Relaxed structures from a DFT study of Co on Hf's site in HfO2 (Pca21)

They can include metastable forms and reference structures, such as a clean host or a free molecule. Learned potentials proposed many of the starting structures, and made any amorphous part.

A periodic cell (CoHf63O128, atomic moments summing to 1 μB), relaxed in r2SCAN:
192
Lattice="0 10.0601 10.1175 0 10.0601 -10.1175 -10.4923 10.0601 0" pbc="T T T"
O -1.117 10.311 -8.978
O -3.817 14.891 -8.862
O -6.451 15.279 -8.848
O -1.917 12.945 -8.257
O -7.182 17.972 -8.304
Hf -0.173 8.94 -7.651
Hf -2.778 11.242 -7.605
Hf -5.424 13.914 -7.575
Hf -8.047 16.269 -7.573
O -1.401 10.253 -6.371
O -9.269 19.931 -6.357
O -4.046 14.902 -6.328
O -6.674 15.269 -6.318
O -0.699 7.896 -5.795
O -3.326 12.224 -5.781
O -5.954 12.914 -5.766
O -0.703 12.916 -5.769
O -8.579 17.257 -5.772
O -3.342 17.267 -5.796
O -5.959 17.94 -5.788
O -8.585 22.308 -5.8
Hf -2.438 8.884 -5.075
Hf -5.073 11.224 -5.054
Hf -2.455 13.905 -5.051
Hf -5.078 16.261 -5.054
Hf -7.701 18.941 -5.063
Hf -10.317 21.287 -5.07
Hf -7.706 13.906 -5.041
Hf -10.335 16.277 -5.048
O -1.192 5.197 -3.768
O -3.83 9.861 -3.799
O -6.453 10.245 -3.787
O -1.212 10.239 -3.82
O -9.082 14.892 -3.779
O -3.833 14.9 -3.797
O -6.457 15.266 -3.793
O -1.205 15.254 -3.793
O -9.085 19.928 -3.811
O -3.84 19.915 -3.802
O -6.464 20.303 -3.796
O -9.077 24.959 -3.787
O -1.919 7.863 -3.267
O -4.553 17.258 -3.253
O -7.179 17.935 -3.26
O -1.908 17.901 -3.314
O -9.798 22.286 -3.26
O -7.178 22.972 -3.253
O -4.548 12.229 -3.249
O -7.187 12.912 -3.216
O -1.924 12.904 -3.246
O -9.789 17.256 -3.244
Hf -0.143 3.81 -2.509
Hf -2.782 6.175 -2.506
Hf -5.425 8.873 -2.526
Hf -0.187 8.876 -2.538
Hf -8.089 11.232 -2.479
Hf -2.806 11.227 -2.532
Hf -5.431 13.907 -2.524
Hf -0.177 13.907 -2.523
Hf -8.044 16.259 -2.524
Hf -2.797 16.263 -2.533
Hf -5.438 18.94 -2.526
Hf -8.055 21.29 -2.529
O -1.633 20.095 -1.425
O -4.059 9.871 -1.266
O -6.706 10.212 -1.264
O -1.434 10.226 -1.28
O -4.052 14.891 -1.261
O -6.665 15.274 -1.261
O -1.431 15.262 -1.265
O -9.314 19.925 -1.269
O -4.151 19.957 -1.259
O -6.716 20.296 -1.261
O -9.293 24.97 -1.258
O -1.41 5.08 -1.233
O -9.284 14.876 -1.242
O -8.594 27.367 -0.752
O -3.321 7.183 -0.718
O -0.727 7.842 -0.746
O -5.954 7.881 -0.708
O -3.339 12.231 -0.721
O -5.984 12.896 -0.722
O -0.717 12.907 -0.72
O -8.585 17.251 -0.72
O -3.347 17.271 -0.747
O -5.976 17.933 -0.723
O -0.723 17.905 -0.719
O -8.588 22.301 -0.726
O -3.321 22.28 -0.717
O -5.964 22.976 -0.727
O -0.586 2.62 -0.631
O -8.568 12.205 -0.609
Hf -5.075 6.191 -0.004
Hf -7.707 8.885 0.015
Hf -2.457 8.875 -0.001
Hf -5.076 11.233 0.007
Hf -7.691 13.938 0.034
Hf -2.459 13.914 0.005
Hf -10.317 16.254 0.016
Hf -5.071 16.267 -0.003
Hf -7.709 18.935 0.007
Hf -2.465 18.955 -0.011
Hf -10.324 21.293 0.001
Hf -5.101 21.297 0.009
Hf -7.704 23.979 0.004
Hf -10.326 26.326 0.004
Hf -2.447 3.788 0.055
Co -10.078 11.333 0.189
O -9.074 9.972 1.223
O -1.208 10.24 1.246
O -1.194 5.215 1.279
O -3.826 9.871 1.26
O -6.442 10.252 1.27
O -9.069 14.912 1.288
O -3.821 14.916 1.269
O -6.445 15.282 1.269
O -1.204 15.29 1.274
O -9.076 19.937 1.266
O -3.812 19.952 1.262
O -6.449 20.299 1.267
O -9.072 24.972 1.275
O -4.546 7.197 1.804
O -1.915 7.881 1.797
O -9.782 12.243 1.814
O -4.539 12.242 1.802
O -7.153 12.938 1.833
O -1.915 12.918 1.81
O -9.779 17.272 1.8
O -4.526 17.277 1.799
O -7.159 17.947 1.818
O -1.907 17.986 1.826
O -9.786 22.296 1.809
O -4.531 22.307 1.806
O -7.158 22.968 1.802
O -9.764 27.366 1.781
Hf -2.798 6.204 2.534
Hf -5.408 8.882 2.534
Hf -0.174 8.889 2.527
Hf -2.796 11.236 2.53
Hf -8.004 11.251 2.541
Hf -5.404 13.928 2.545
Hf -0.173 13.915 2.541
Hf -2.785 16.282 2.54
Hf -5.41 18.948 2.539
Hf -8.04 21.294 2.536
Hf -0.174 3.88 2.56
Hf -8.04 16.28 2.555
O -1.426 5.215 3.801
O -4.04 9.879 3.786
O -6.655 10.249 3.796
O -1.413 10.246 3.768
O -9.291 14.921 3.812
O -4.034 14.91 3.801
O -6.659 15.282 3.798
O -1.422 15.274 3.809
O -9.28 19.927 3.805
O -4.027 19.932 3.787
O -6.657 20.309 3.795
O -9.296 24.971 3.801
O -0.709 7.88 4.308
O -3.327 12.234 4.343
O -5.955 12.915 4.339
O -0.705 12.908 4.341
O -3.331 17.268 4.337
O -5.947 17.949 4.344
O -8.572 22.295 4.327
O -8.574 17.271 4.353
Hf -2.444 8.882 5.054
Hf -5.076 11.233 5.066
Hf -7.697 13.925 5.068
Hf -2.441 13.907 5.083
Hf -10.33 16.286 5.092
Hf -5.066 16.268 5.075
Hf -7.692 18.955 5.078
Hf -10.317 21.285 5.059
O -1.202 10.243 6.277
O -3.818 14.901 6.329
O -6.451 15.271 6.322
O -9.071 19.915 6.369
O -9.771 22.297 6.836
O -4.56 12.239 6.855
O -1.902 12.9 6.903
O -4.53 17.247 6.887
O -9.796 17.265 6.879
O -7.152 17.932 6.861
Hf -0.217 8.916 7.636
Hf -2.818 11.212 7.586
Hf -5.424 13.914 7.592
Hf -8.058 16.27 7.587
O -4.049 14.892 8.852
O -6.677 15.28 8.855
O -9.433 20.085 8.909

A periodic cell (CoHf63O128, charge +2, atomic moments summing to 1 μB), relaxed in r2SCAN with forces of up to 0.14 eV/Å left:
192
Lattice="0 10.0601 10.1175 0 10.0601 -10.1175 -10.4923 10.0601 0" pbc="T T T"
O -1.17 10.358 -8.923
O -3.836 14.894 -8.848
O -6.463 15.27 -8.845
O -1.954 12.962 -8.228
O -7.135 17.925 -8.232
Hf -0.176 8.943 -7.653
Hf -2.797 11.246 -7.588
Hf -5.422 13.905 -7.575
Hf -8.064 16.229 -7.558
O -1.408 10.248 -6.359
O -9.265 19.919 -6.414
O -4.044 14.9 -6.319
O -6.668 15.277 -6.32
O -0.706 7.894 -5.822
O -3.34 12.221 -5.773
O -5.967 12.908 -5.782
O -0.707 12.917 -5.759
O -8.579 17.252 -5.773
O -3.345 17.271 -5.793
O -5.937 17.953 -5.752
O -8.577 22.279 -5.818
Hf -2.451 8.889 -5.067
Hf -5.082 11.221 -5.052
Hf -7.713 13.926 -5.068
Hf -2.457 13.895 -5.051
Hf -7.695 18.936 -5.063
Hf -10.317 21.283 -5.08
Hf -10.34 16.293 -5.045
Hf -5.075 16.258 -5.048
O -1.2 5.205 -3.78
O -3.848 9.853 -3.788
O -1.22 10.243 -3.814
O -6.469 10.261 -3.772
O -9.084 14.902 -3.784
O -3.843 14.885 -3.79
O -6.461 15.272 -3.795
O -1.218 15.258 -3.79
O -9.089 19.923 -3.83
O -3.86 19.926 -3.814
O -6.465 20.304 -3.796
O -9.087 24.934 -3.804
O -1.916 7.862 -3.275
O -4.557 12.232 -3.256
O -7.169 12.929 -3.277
O -7.169 17.94 -3.253
O -1.942 17.905 -3.29
O -9.795 22.279 -3.266
O -7.171 22.963 -3.256
O -1.936 12.904 -3.233
O -4.543 17.247 -3.237
O -9.79 17.262 -3.24
Hf -0.149 3.859 -2.523
Hf -2.794 6.189 -2.509
Hf -5.464 8.864 -2.515
Hf -0.194 8.883 -2.53
Hf -2.829 11.223 -2.524
Hf -8.023 11.325 -2.528
Hf -5.423 13.918 -2.535
Hf -0.183 13.893 -2.527
Hf -2.819 16.222 -2.523
Hf -8.043 16.266 -2.519
Hf -5.429 18.934 -2.53
Hf -8.054 21.283 -2.534
O -4.134 9.891 -1.251
O -6.905 10.107 -1.262
O -1.458 10.222 -1.268
O -9.286 14.867 -1.25
O -4.066 14.882 -1.256
O -6.677 15.24 -1.258
O -1.434 15.263 -1.258
O -9.301 19.924 -1.264
O -4.016 19.927 -1.278
O -1.545 20.238 -1.302
O -6.665 20.299 -1.265
O -9.3 24.994 -1.264
O -1.418 5.112 -1.248
O -6.067 12.812 -0.797
O -0.754 17.933 -0.76
O -3.326 22.291 -0.756
O -8.661 27.459 -0.841
O -3.322 7.187 -0.714
O -5.946 7.841 -0.691
O -0.725 7.852 -0.735
O -8.673 12.118 -0.66
O -3.364 12.24 -0.712
O -0.72 12.904 -0.713
O -8.579 17.246 -0.71
O -3.347 17.238 -0.717
O -5.962 17.935 -0.727
O -8.59 22.296 -0.732
O -5.961 22.97 -0.717
O -0.637 2.789 -0.498
Hf -5.059 6.161 0.013
Hf -2.458 8.869 0.021
Hf -5.082 11.245 0.043
Hf -7.727 13.895 0.016
Hf -2.461 13.909 0.011
Hf -10.324 16.256 0.016
Hf -5.099 16.255 0.01
Hf -7.702 18.939 0.011
Hf -10.325 21.289 0.011
Hf -5.081 21.283 0.001
Hf -7.707 23.96 0.013
Hf -10.34 26.327 -0.005
Hf -2.466 3.813 0.053
Hf -7.621 8.753 0.13
Hf -2.503 18.888 0.053
Co -10.232 11.435 0.257
O -9.11 9.979 1.052
O -1.222 5.236 1.277
O -3.811 9.878 1.276
O -6.421 10.205 1.284
O -1.198 10.242 1.266
O -9.091 14.885 1.272
O -3.839 14.906 1.273
O -6.473 15.245 1.252
O -1.212 15.305 1.273
O -9.073 19.927 1.299
O -3.831 19.936 1.266
O -6.451 20.301 1.27
O -9.095 24.978 1.259
O -9.735 27.399 1.733
O -4.529 7.197 1.805
O -1.912 7.893 1.824
O -4.536 12.242 1.805
O -7.152 12.889 1.785
O -1.919 12.928 1.811
O -9.792 17.257 1.812
O -4.534 17.275 1.798
O -7.158 17.929 1.802
O -1.913 17.981 1.811
O -9.789 22.297 1.813
O -4.54 22.302 1.783
O -7.176 22.971 1.818
O -9.784 12.232 1.858
Hf -0.202 3.88 2.545
Hf -2.797 6.202 2.538
Hf -8.015 11.215 2.499
Hf -2.779 11.242 2.536
Hf -5.42 13.926 2.543
Hf -0.184 13.914 2.533
Hf -8.05 16.264 2.539
Hf -2.808 16.264 2.546
Hf -5.433 18.944 2.55
Hf -5.365 8.871 2.569
Hf -0.166 8.883 2.554
Hf -8.046 21.296 2.559
O -1.419 5.213 3.8
O -4.027 9.885 3.792
O -6.652 10.246 3.79
O -1.419 10.248 3.788
O -9.289 14.892 3.789
O -4.041 14.912 3.798
O -6.668 15.273 3.79
O -1.429 15.273 3.803
O -4.042 19.933 3.791
O -6.678 20.292 3.81
O -9.302 24.97 3.794
O -9.3 19.928 3.883
O -0.72 7.881 4.348
O -5.962 12.912 4.323
O -0.717 12.905 4.337
O -8.589 17.262 4.333
O -3.345 17.269 4.335
O -3.334 12.236 4.351
O -5.972 17.948 4.352
O -8.587 22.292 4.353
Hf -2.467 8.896 5.034
Hf -5.103 11.229 5.043
Hf -10.336 16.234 5.037
Hf -7.706 13.897 5.053
Hf -2.457 13.923 5.068
Hf -5.081 16.273 5.079
Hf -7.715 18.934 5.103
Hf -10.344 21.312 5.097
O -1.228 10.223 6.318
O -3.828 14.899 6.33
O -6.463 15.261 6.32
O -9.078 19.891 6.543
O -4.559 12.247 6.845
O -9.795 17.217 6.815
O -7.151 17.896 6.839
O -9.764 22.326 6.845
O -1.888 12.906 6.888
O -4.545 17.253 6.891
Hf -0.257 8.741 7.518
Hf -2.878 11.279 7.52
Hf -5.44 13.925 7.6
Hf -8.05 16.234 7.564
O -0.106 10.407 8.901
O -4.052 14.89 8.857
O -6.69 15.275 8.857

A periodic cell (CoHf63O128, charge -5), relaxed in r2SCAN:
192
Lattice="0 10.0601 10.1175 0 10.0601 -10.1175 -10.4923 10.0601 0" pbc="T T T"
O -3.863 14.928 -8.855
O -6.464 15.286 -8.869
O -1.386 10.195 -8.812
O -9.074 19.714 -8.754
O -7.134 17.913 -8.294
O -1.977 12.991 -8.228
Hf -0.184 8.962 -7.651
Hf -2.765 11.216 -7.634
Hf -5.415 13.932 -7.612
Hf -8.065 16.291 -7.578
O -1.403 10.277 -6.303
O -4.042 14.911 -6.332
O -6.666 15.281 -6.334
O -9.281 19.904 -6.278
O -0.712 7.89 -5.756
O -5.936 12.92 -5.828
O -8.562 17.261 -5.763
O -3.337 17.271 -5.788
O -5.955 17.956 -5.768
O -3.315 12.238 -5.742
O -0.701 12.995 -5.662
O -8.523 22.263 -5.624
Hf -2.426 8.899 -5.061
Hf -5.064 11.263 -5.06
Hf -7.699 13.915 -5.061
Hf -2.452 13.933 -5.054
Hf -5.08 16.267 -5.056
Hf -7.712 18.976 -5.074
Hf -10.304 21.33 -5.092
Hf -10.324 16.267 -5.02
O -1.169 5.19 -3.768
O -3.821 9.889 -3.803
O -6.437 10.219 -3.837
O -1.205 10.271 -3.797
O -9.005 14.936 -3.785
O -3.83 14.93 -3.792
O -6.435 15.272 -3.805
O -1.207 15.29 -3.79
O -9.086 19.949 -3.785
O -3.841 19.938 -3.801
O -6.47 20.334 -3.801
O -9.076 24.981 -3.776
O -7.106 12.868 -3.36
O -9.795 17.304 -3.258
O -4.56 17.284 -3.254
O -1.923 17.915 -3.304
O -1.923 7.899 -3.242
O -4.548 12.244 -3.232
O -1.946 12.951 -3.21
O -7.182 17.968 -3.243
O -9.824 22.298 -3.203
O -7.19 23.022 -3.198
Hf -8.12 11.227 -2.567
Hf -2.768 6.191 -2.516
Hf -5.43 8.901 -2.531
Hf -0.176 8.912 -2.541
Hf -2.809 11.255 -2.539
Hf -5.488 13.919 -2.489
Hf -0.187 13.938 -2.527
Hf -8.046 16.272 -2.486
Hf -2.813 16.287 -2.519
Hf -5.447 18.959 -2.53
Hf -8.069 21.325 -2.542
Hf -0.071 3.701 -2.353
O -1.587 20.131 -1.402
O -4.041 9.88 -1.277
O -6.637 10.333 -1.298
O -1.436 10.281 -1.275
O -8.768 12.604 -1.254
O -4.054 14.885 -1.256
O -9.365 15.081 -1.261
O -6.648 15.326 -1.279
O -1.438 15.287 -1.267
O -9.315 19.974 -1.281
O -4.133 19.966 -1.269
O -6.709 20.333 -1.279
O -9.307 24.969 -1.254
O -1.45 5.262 -1.234
O -0.803 2.858 -0.715
O -3.344 7.232 -0.724
O -5.973 7.916 -0.744
O -0.722 7.94 -0.72
O -3.351 12.242 -0.716
O -6.017 12.916 -0.676
O -0.725 12.939 -0.716
O -8.601 17.347 -0.718
O -3.363 17.267 -0.733
O -0.709 17.928 -0.709
O -5.97 17.973 -0.706
O -8.59 22.314 -0.711
O -3.372 22.3 -0.72
O -5.971 23.003 -0.723
O -8.567 27.295 -0.666
Hf -2.411 3.83 0.017
Hf -5.092 6.237 0
Hf -2.472 8.913 -0.01
Hf -7.773 8.978 -0.026
Hf -5.106 11.244 -0.016
Hf -2.473 13.932 -0.006
Hf -10.352 16.316 0.028
Hf -5.115 16.253 -0.007
Hf -7.715 18.982 -0.005
Hf -2.457 18.983 0.017
Hf -10.341 21.317 -0.014
Hf -5.101 21.315 -0.006
Hf -7.708 24.006 -0.008
Hf -10.327 26.344 0.035
Hf -7.839 13.771 0.201
Co -9.619 12.29 0.45
O -6.461 10.239 1.23
O -1.233 10.275 1.241
O -3.921 19.92 1.245
O -9.103 19.967 1.226
O -1.239 5.266 1.267
O -3.848 9.893 1.254
O -3.84 14.915 1.265
O -9.077 15.063 1.321
O -6.451 15.318 1.309
O -1.223 15.255 1.26
O -6.487 20.343 1.253
O -9.08 24.946 1.276
O -4.535 7.229 1.798
O -1.934 7.903 1.79
O -4.572 12.249 1.82
O -1.942 12.919 1.793
O -9.782 17.339 1.832
O -4.559 17.268 1.826
O -1.907 17.882 1.795
O -7.176 17.996 1.815
O -9.808 22.306 1.792
O -4.547 22.3 1.8
O -7.164 22.99 1.781
O -9.83 27.268 1.858
O -7.162 13.007 2.065
O -9.974 12.056 2.297
Hf -0.158 3.849 2.524
Hf -2.802 6.202 2.515
Hf -5.452 8.901 2.527
Hf -0.2 8.912 2.508
Hf -8.146 11.234 2.455
Hf -2.829 11.254 2.528
Hf -0.183 13.93 2.531
Hf -2.803 16.27 2.541
Hf -5.419 18.972 2.513
Hf -8.045 21.312 2.497
Hf -5.415 13.952 2.569
Hf -8.02 16.307 2.561
O -9.275 19.931 3.725
O -1.416 5.255 3.796
O -4.043 9.882 3.784
O -1.439 10.247 3.756
O -6.649 10.257 3.772
O -9.268 14.91 3.82
O -4.031 14.922 3.821
O -6.643 15.325 3.828
O -1.422 15.284 3.802
O -4.029 19.948 3.78
O -6.659 20.329 3.769
O -9.309 24.96 3.811
O -0.703 7.902 4.318
O -3.329 12.243 4.341
O -0.737 12.901 4.275
O -3.332 17.285 4.345
O -5.946 17.961 4.329
O -8.572 22.312 4.256
O -5.905 12.977 4.436
O -8.579 17.279 4.372
Hf -7.689 18.97 5.044
Hf -10.334 21.277 4.982
Hf -2.452 8.887 5.063
Hf -5.086 11.242 5.052
Hf -7.691 13.926 5.072
Hf -2.411 13.917 5.103
Hf -10.326 16.281 5.075
Hf -5.068 16.284 5.076
O -9.1 19.945 6.224
O -1.204 10.25 6.266
O -3.815 14.917 6.332
O -6.445 15.301 6.34
O -9.8 22.305 6.647
O -4.568 12.246 6.87
O -1.909 12.899 6.866
O -9.807 17.276 6.895
O -4.543 17.283 6.872
O -7.173 17.955 6.855
Hf -2.801 11.235 7.604
Hf -5.421 13.933 7.593
Hf -8.068 16.301 7.613
Hf -0.178 8.95 7.651
O -9.132 19.819 8.721
O -4.064 14.933 8.847
O -6.676 15.301 8.851

A periodic cell (CoHf63O128, charge -4, atomic moments summing to 1.1 μB), relaxed in r2SCAN:
192
Lattice="0 10.0601 10.1175 0 10.0601 -10.1175 -10.4923 10.0601 0" pbc="T T T"
O -3.852 14.908 -8.866
O -6.46 15.279 -8.867
O -1.359 10.212 -8.821
O -9.043 19.803 -8.766
O -7.137 17.919 -8.288
O -1.963 12.967 -8.246
Hf -0.173 8.971 -7.662
Hf -2.771 11.208 -7.631
Hf -5.411 13.923 -7.608
Hf -8.056 16.28 -7.583
O -1.395 10.275 -6.311
O -4.041 14.907 -6.334
O -6.664 15.273 -6.33
O -9.271 19.885 -6.272
O -0.709 7.896 -5.772
O -5.938 12.917 -5.808
O -8.56 17.248 -5.76
O -3.337 17.271 -5.788
O -5.953 17.946 -5.768
O -3.316 12.23 -5.748
O -0.7 12.982 -5.662
O -8.497 22.234 -5.605
Hf -2.426 8.894 -5.068
Hf -5.06 11.249 -5.062
Hf -7.695 13.909 -5.056
Hf -2.45 13.924 -5.053
Hf -10.324 16.28 -5.055
Hf -5.073 16.262 -5.056
Hf -7.708 18.95 -5.054
Hf -10.304 21.322 -5.085
O -1.202 5.213 -3.802
O -3.82 9.881 -3.807
O -6.437 10.22 -3.825
O -1.202 10.264 -3.801
O -9.041 14.93 -3.803
O -3.832 14.921 -3.794
O -6.445 15.281 -3.793
O -1.207 15.282 -3.79
O -9.084 19.933 -3.776
O -3.826 19.943 -3.795
O -6.46 20.319 -3.798
O -9.078 24.973 -3.773
O -7.126 12.887 -3.318
O -9.8 17.282 -3.257
O -4.555 17.28 -3.254
O -1.915 17.912 -3.305
O -1.923 7.898 -3.247
O -4.548 12.234 -3.236
O -1.945 12.942 -3.209
O -7.18 17.955 -3.238
O -9.819 22.289 -3.203
O -7.179 23.009 -3.204
Hf -0.171 3.802 -2.508
Hf -2.79 6.202 -2.528
Hf -5.423 8.895 -2.527
Hf -0.175 8.902 -2.538
Hf -8.101 11.216 -2.53
Hf -2.8 11.242 -2.539
Hf -5.465 13.908 -2.5
Hf -0.186 13.929 -2.525
Hf -8.051 16.26 -2.51
Hf -2.806 16.284 -2.522
Hf -5.434 18.956 -2.525
Hf -8.063 21.314 -2.54
O -1.579 20.124 -1.398
O -1.43 5.272 -1.259
O -4.025 9.872 -1.278
O -6.61 10.306 -1.281
O -1.424 10.267 -1.276
O -4.06 14.899 -1.263
O -9.341 14.976 -1.27
O -6.694 15.282 -1.261
O -1.436 15.278 -1.269
O -9.307 19.954 -1.274
O -4.127 19.968 -1.268
O -6.706 20.317 -1.276
O -9.301 24.957 -1.256
O -8.594 12.375 -0.988
O -0.811 2.832 -0.888
O -3.341 7.224 -0.73
O -5.962 7.897 -0.741
O -0.713 7.921 -0.715
O -3.336 12.234 -0.72
O -5.966 12.935 -0.677
O -0.717 12.93 -0.712
O -8.6 17.306 -0.731
O -3.355 17.268 -0.731
O -0.701 17.921 -0.705
O -5.973 17.952 -0.717
O -8.582 22.302 -0.712
O -3.364 22.301 -0.712
O -5.966 22.994 -0.723
O -8.55 27.269 -0.658
Hf -2.369 3.821 0.006
Hf -5.08 6.213 -0.005
Hf -7.751 8.945 -0.023
Hf -2.461 8.9 -0.009
Hf -5.092 11.238 -0.017
Hf -2.467 13.925 -0.006
Hf -10.339 16.286 0.012
Hf -5.099 16.257 -0.003
Hf -7.718 18.963 -0.01
Hf -2.449 18.979 0.016
Hf -10.333 21.307 -0.012
Hf -5.1 21.31 -0.001
Hf -7.704 23.995 -0.008
Hf -10.32 26.335 0.029
Hf -7.808 13.855 0.091
Co -9.957 12.296 0.466
O -6.457 10.244 1.243
O -1.226 10.268 1.243
O -3.911 19.912 1.247
O -9.096 19.954 1.234
O -1.245 5.283 1.262
O -3.844 9.881 1.253
O -3.837 14.907 1.258
O -9.056 15.042 1.311
O -6.446 15.295 1.289
O -1.217 15.255 1.255
O -6.488 20.328 1.252
O -9.077 24.946 1.274
O -4.537 7.213 1.794
O -1.938 7.908 1.802
O -4.566 12.239 1.814
O -1.938 12.916 1.798
O -9.787 17.32 1.821
O -4.556 17.263 1.815
O -1.899 17.894 1.801
O -7.172 17.977 1.803
O -9.802 22.299 1.794
O -4.551 22.286 1.811
O -7.162 22.983 1.787
O -9.808 27.295 1.843
O -7.199 12.937 1.895
O -9.872 12.094 2.334
Hf -0.162 3.87 2.534
Hf -2.802 6.198 2.513
Hf -5.439 8.884 2.525
Hf -0.194 8.904 2.514
Hf -8.09 11.184 2.534
Hf -2.82 11.24 2.524
Hf -5.437 13.924 2.538
Hf -0.179 13.923 2.525
Hf -2.801 16.271 2.527
Hf -5.422 18.965 2.512
Hf -8.046 21.303 2.503
Hf -8.025 16.304 2.564
O -9.281 19.94 3.74
O -1.421 5.248 3.796
O -4.046 9.877 3.786
O -6.65 10.236 3.789
O -1.433 10.25 3.766
O -9.264 14.91 3.825
O -4.05 14.909 3.791
O -6.654 15.294 3.809
O -1.424 15.287 3.783
O -4.026 19.933 3.78
O -6.657 20.321 3.773
O -9.307 24.963 3.797
O -0.7 7.898 4.321
O -3.341 12.241 4.321
O -0.728 12.914 4.29
O -3.33 17.271 4.34
O -5.954 17.948 4.319
O -8.572 22.311 4.274
O -5.936 12.94 4.37
O -8.581 17.281 4.367
Hf -2.449 13.921 5.049
Hf -10.326 21.29 5.015
Hf -2.445 8.885 5.067
Hf -5.077 11.237 5.059
Hf -7.697 13.922 5.082
Hf -10.327 16.28 5.083
Hf -5.075 16.273 5.06
Hf -7.693 18.969 5.055
O -9.098 19.952 6.238
O -1.197 10.26 6.279
O -3.828 14.916 6.311
O -6.447 15.288 6.327
O -9.779 22.325 6.727
O -1.941 12.912 6.8
O -4.565 12.245 6.86
O -9.799 17.269 6.896
O -4.545 17.275 6.862
O -7.167 17.948 6.855
Hf -2.783 11.244 7.612
Hf -5.416 13.928 7.592
Hf -8.062 16.292 7.613
Hf -0.171 8.944 7.654
O -9.109 19.767 8.727
O -4.045 14.922 8.836
O -6.665 15.287 8.847

A periodic cell (CoHf31O64, charge +3), relaxed in r2SCAN with forces of up to 0.37 eV/Å left:
96
Lattice="10.4923 0 0 5.2462 -10.0601 0 5.2462 0 -10.1175" pbc="T T T"
Hf 15.906 -8.887 -10.089
Co 11.009 -8.75 -10.116
Hf 13.316 -6.161 -10.065
Hf 10.642 -3.915 -10.11
Hf 8.078 -1.212 -10.063
Hf 18.476 -6.23 -10.043
Hf 13.134 -1.329 -10.045
O 19.878 -9.673 -9.817
O 6.63 -0.115 -8.927
O 14.569 -9.883 -8.818
O 11.908 -5.197 -8.823
O 17.167 -5.22 -8.839
O 9.295 -4.869 -8.816
O 14.528 -4.802 -8.831
O 11.987 -0.109 -8.794
O 11.192 -7.916 -8.394
O 11.266 -2.769 -8.393
O 16.428 -7.822 -8.317
O 8.601 -7.241 -8.315
O 13.825 -7.169 -8.262
O 5.997 -2.875 -8.33
O 8.594 -2.176 -8.301
O 13.878 -2.08 -8.275
Hf 12.967 -8.877 -7.598
Hf 10.341 -6.22 -7.568
Hf 7.723 -3.875 -7.55
Hf 12.938 -3.835 -7.561
Hf 18.077 -8.769 -7.465
Hf 15.545 -6.169 -7.54
Hf 5.167 -1.29 -7.481
Hf 10.34 -1.17 -7.526
O 9.102 -9.884 -6.56
O 14.306 -9.855 -6.256
O 6.467 -5.208 -6.303
O 11.703 -5.188 -6.318
O 9.096 -4.852 -6.304
O 14.319 -4.815 -6.293
O 6.49 -0.183 -6.337
O 11.664 -0.15 -6.248
O 12.362 -7.841 -5.849
O 9.745 -7.23 -5.804
O 7.139 -2.83 -5.796
O 12.386 -2.814 -5.809
O 4.555 -2.159 -5.752
O 9.771 -2.182 -5.774
O 7.108 -7.872 -5.707
O 15.021 -7.195 -5.74
Hf 10.672 -8.887 -5.089
Hf 13.265 -1.15 -5.069
Hf 15.84 -8.891 -4.961
Hf 8.055 -6.19 -5.024
Hf 13.282 -6.194 -5.042
Hf 5.416 -3.871 -5.018
Hf 10.665 -3.857 -5.034
Hf 8.036 -1.183 -5.014
O 9.255 -9.856 -3.87
O 6.645 -5.232 -3.78
O 11.916 -5.214 -3.778
O 9.28 -4.848 -3.782
O 14.53 -4.844 -3.762
O 6.63 -0.185 -3.797
O 11.903 -0.226 -3.724
O 14.506 -9.889 -3.645
O 11.205 -7.874 -3.288
O 3.324 -2.192 -3.3
O 5.982 -7.884 -3.217
O 8.579 -7.195 -3.23
O 13.846 -7.234 -3.239
O 5.968 -2.864 -3.242
O 11.204 -2.876 -3.237
O 8.58 -2.192 -3.224
Hf 7.715 -8.885 -2.521
Hf 12.862 -8.849 -2.523
Hf 5.113 -6.205 -2.536
Hf 10.322 -6.195 -2.503
Hf 7.703 -3.886 -2.526
Hf 12.96 -3.871 -2.513
Hf 10.311 -1.25 -2.454
Hf 5.039 -1.194 -2.55
O 6.277 -10.001 -1.262
O 9.02 -9.942 -1.271
O 9.09 -4.846 -1.252
O 6.465 -5.283 -1.241
O 11.702 -5.2 -1.244
O 3.829 -5.004 -1.218
O 6.38 -0.219 -1.237
O 14.177 -9.936 -1.09
O 1.861 -2.773 -0.777
O 4.501 -2.265 -0.767
O 12.406 -7.873 -0.743
O 4.783 -7.459 -0.735
O 9.787 -7.22 -0.72
O 7.133 -2.949 -0.73
O 9.721 -2.203 -0.703
O 7.293 -7.934 -0.592
Hf 10.662 -3.857 -0.005
